First-principles data

When rhombohedral Al5PAs4 (R3m, No. 160) is calculated with PET-OMat-S (machine-learned potential), the G_VRH is 40.90 GPa, the polycrystalline Young's modulus (Hill) is 102.8 GPa, the elastic constant C11 is 132.0 GPa, the elastic constant C12 is 43.81 GPa, the elastic constant C13 is 34.86 GPa and the elastic constant C33 is 141.5 GPa. When tetragonal Cd2SSe (P-4m2, No. 115) is calculated with revPBE+D3(BJ), the G_VRH is 12.92 GPa, the polycrystalline Young's modulus (Hill) is 35.90 GPa, the elastic constant C11 is 77.36 GPa, the elastic constant C12 is 35.66 GPa and the elastic constant C13 is 49.29 GPa. When L12 Pt3Zn is calculated with CHGNet 0.3.0 (machine-learned potential), the G_VRH is 28.77 GPa, the polycrystalline Young's modulus (Hill) is 82.52 GPa, the elastic constant C11 is 237.0 GPa, the elastic constant C12 is 194.4 GPa, the elastic constant C44 is 35.22 GPa and the Voigt-Reuss-Hill Poisson ratio ν_VRH is 0.434. We ran PBE+D3(BJ) on rutile SnO2 (P42/mnm, No. 136) and found that its G_VRH is 85.10 GPa, its polycrystalline Young's modulus (Hill) is 220.7 GPa, its elastic constant C11 is 218.0 GPa, its elastic constant C12 is 154.4 GPa and its elastic constant C13 is 133.9 GPa. Experimentally, it has a shear modulus of 101.8 GPa (single crystal, average of measured elastic constants), a Young's modulus of 262 GPa (single crystal, Voigt-Reuss-Hill average of ultrasonic elastic constants), a C11 of 261.7 GPa (single crystal), a C12 of 177.2 GPa (single crystal) and a C13 of 155.5 GPa (single crystal). We ran PET-OMAD-S (machine-learned potential) on InGa2P2As (I-4m2) and found that its G_VRH is 34.38 GPa, its polycrystalline Young's modulus (Hill) is 88.32 GPa, its elastic constant C11 is 122.8 GPa, its elastic constant C12 is 28.47 GPa, its elastic constant C13 is 52.98 GPa and its elastic constant C33 is 100.4 GPa. When orthorhombic NbW2MoSe8 (Pmm2, No. 25) is calculated with GFN1-xTB (tight binding), the G_VRH is 29.71 GPa and the polycrystalline Young's modulus (Hill) is 74.84 GPa. We ran DFT-PBE on Al2NP (P-4m2) and found that its G_VRH is 63.21 GPa, its polycrystalline Young's modulus (Hill) is 161.0 GPa, its elastic constant C11 is 201.8 GPa, its elastic constant C12 is 65.41 GPa, its elastic constant C13 is 93.92 GPa and its elastic constant C33 is 158.9 GPa. When cubic RbPbBr3 (Pm-3m) is calculated with MACE-MPA-0 (machine-learned potential), the G_VRH is 7.03 GPa, the polycrystalline Young's modulus (Hill) is 18.88 GPa, the elastic constant C11 is 43.71 GPa, the elastic constant C12 is 8.28 GPa, the elastic constant C44 is 3.35 GPa and the Voigt-Reuss-Hill Poisson ratio ν_VRH is 0.343. We ran MACE-MPA-0+D3(BJ) (machine-learned potential) on cubic Na3AsS4 (I-43m, No. 217) (lattice fixed to that of Na3PS4) and found that its G_VRH is 12.92 GPa, its polycrystalline Young's modulus (Hill) is 34.55 GPa, its elastic constant C11 is 63.56 GPa, its elastic constant C12 is 21.33 GPa, its elastic constant C44 is 9.19 GPa and its Voigt-Reuss-Hill Poisson ratio ν_VRH is 0.337. When zinc blende GaAs is calculated with PBE+D3(BJ), the G_VRH is 41.32 GPa, the polycrystalline Young's modulus (Hill) is 103.4 GPa, the elastic constant C11 is 107.2 GPa, the elastic constant C12 is 50.44 GPa and the elastic constant C44 is 53.16 GPa. Experimentally, it has a shear modulus of 46.6 GPa, a Young's modulus of 117 GPa, a C11 of 118.1 GPa (zincblende, single crystal, pure), a C12 of 53.8 GPa (cubic, single crystal) and a C44 of 59.4 GPa (zincblende, single crystal, pure). When PbGeSi14 (P-42m) is calculated with DFT-PBE, the G_VRH is 54.15 GPa, the polycrystalline Young's modulus (Hill) is 132.3 GPa, the elastic constant C11 is 133.5 GPa, the elastic constant C12 is 51.59 GPa, the elastic constant C13 is 51.64 GPa and the elastic constant C33 is 136.0 GPa. When trigonal In2GaAlN4 (P3m1, No. 156) is calculated with PET-MAD-S 1.6 (machine-learned potential), the G_VRH is 76.77 GPa, the polycrystalline Young's modulus (Hill) is 199.3 GPa, the elastic constant C11 is 270.8 GPa, the elastic constant C12 is 113.2 GPa, the elastic constant C13 is 96.91 GPa and the elastic constant C33 is 328.8 GPa. When rock salt LiBr (Fm-3m, No. 225) is calculated with SCAN, the G_VRH is 19.17 GPa, the polycrystalline Young's modulus (Hill) is 47.08 GPa, the elastic constant C11 is 51.07 GPa, the elastic constant C12 is 17.71 GPa and the elastic constant C44 is 21.04 GPa. In experiments on it, the shear modulus is 15.02 GPa (NaCl structure, polycrystal, 298 K, Voigt-Reuss-Hill average of single-crystal constants, from single-crystal elastic constants), the Young's modulus is 37.67 GPa (NaCl structure, polycrystal, 298 K, Voigt-Reuss-Hill average of single-crystal constants, from single-crystal elastic constants), the C11 is 39.4 GPa (single crystal, 298 K), the C12 is 18.8 GPa (single crystal, 298 K) and the C44 is 19.1 GPa (single crystal, 298 K). When ScLaSi2O7 (C2) is calculated with MACE-MPA-0 (machine-learned potential), the G_VRH is 57.00 GPa, the polycrystalline Young's modulus (Hill) is 149.6 GPa, the Voigt-Reuss-Hill Poisson ratio ν_VRH is 0.312, the longitudinal wave velocity of the polycrystalline aggregate is 7.165 km s⁻¹, the speed of sound (shear waves, polycrystal) is 3.743 km s⁻¹ and the Debye temperature from elastic constants is 529.4 K. We ran PET-OMat-S (machine-learned potential) on monoclinic Pt3NiGeSi3 (Pm, No. 6) and found that its G_VRH is 59.06 GPa, its polycrystalline Young's modulus (Hill) is 157.6 GPa, its Voigt-Reuss-Hill Poisson ratio ν_VRH is 0.334, its longitudinal wave velocity of the polycrystalline aggregate is 4.619 km s⁻¹, its speed of sound (shear waves, polycrystal) is 2.304 km s⁻¹ and its Debye temperature from elastic constants is 312.5 K. When tetragonal La2FeTiO6 (P4/mmm, No. 123) is calculated with CHGNet 0.3.0 (machine-learned potential), the G_VRH is 58.50 GPa, the polycrystalline Young's modulus (Hill) is 156.9 GPa, the elastic constant C11 is 240.0 GPa, the elastic constant C12 is 144.1 GPa, the elastic constant C13 is 110.5 GPa and the elastic constant C33 is 268.5 GPa. When Hg2SSe (P3m1) is calculated with PET-OMat-S+D3(BJ) (machine-learned potential), the G_VRH is 14.73 GPa, the polycrystalline Young's modulus (Hill) is 40.34 GPa, the elastic constant C11 is 71.60 GPa, the elastic constant C12 is 44.41 GPa, the elastic constant C13 is 36.69 GPa and the elastic constant C33 is 83.44 GPa. We ran SevenNet-0 (machine-learned potential) on cubic KP2 (Fd-3m, No. 227) and found that its G_VRH is 26.68 GPa, its polycrystalline Young's modulus (Hill) is 72.76 GPa, its elastic constant C11 is 123.7 GPa, its elastic constant C12 is 71.80 GPa, its elastic constant C44 is 27.17 GPa and its Voigt-Reuss-Hill Poisson ratio ν_VRH is 0.364. When Fe3Rh2Co3Ga2 (P4mm) is calculated with MACE-MPA-0 (machine-learned potential), the G_VRH is 88.20 GPa, the polycrystalline Young's modulus (Hill) is 229.5 GPa, the elastic constant C11 is 270.9 GPa, the elastic constant C12 is 150.0 GPa, the elastic constant C13 is 157.5 GPa and the elastic constant C33 is 257.0 GPa. When trigonal CSi5 (P3m1, No. 156) is calculated with PET-MAD-S 1.6 (machine-learned potential), the G_VRH is 63.06 GPa, the polycrystalline Young's modulus (Hill) is 157.7 GPa, the elastic constant C11 is 173.0 GPa, the elastic constant C12 is 53.72 GPa, the elastic constant C13 is 63.37 GPa and the elastic constant C33 is 262.0 GPa. We ran DFT-PBEsol on trigonal Cu2GaAlO4 (P-3m1, No. 164) and found that its G_VRH is 70.66 GPa, its polycrystalline Young's modulus (Hill) is 186.7 GPa, its elastic constant C11 is 267.9 GPa, its elastic constant C12 is 82.53 GPa and its elastic constant C13 is 102.5 GPa. We ran PET-OMat-S (machine-learned potential) on trigonal FeAlNAs (P3m1, No. 156) (remark: not the ground state) and found that its G_VRH is 20.55 GPa, its polycrystalline Young's modulus (Hill) is 56.60 GPa, its elastic constant C11 is 87.80 GPa, its elastic constant C12 is 65.69 GPa, its elastic constant C13 is 63.23 GPa and its elastic constant C33 is 149.2 GPa. When tetragonal ScAlN2 (P4/mmm, No. 123) is calculated with DFT-PBEsol, the G_VRH is 178.1 GPa, the polycrystalline Young's modulus (Hill) is 423.3 GPa, the elastic constant C11 is 487.7 GPa, the elastic constant C12 is 63.88 GPa and the elastic constant C13 is 133.1 GPa. When cubic Mn7Co (Im-3m, No. 229) is calculated with PET-OMat-S (machine-learned potential), the G_VRH is 33.78 GPa, the polycrystalline Young's modulus (Hill) is 93.20 GPa, the elastic constant C11 is 129.9 GPa, the elastic constant C12 is 128.5 GPa, the elastic constant C44 is 109.3 GPa and the Voigt-Reuss-Hill Poisson ratio ν_VRH is 0.380.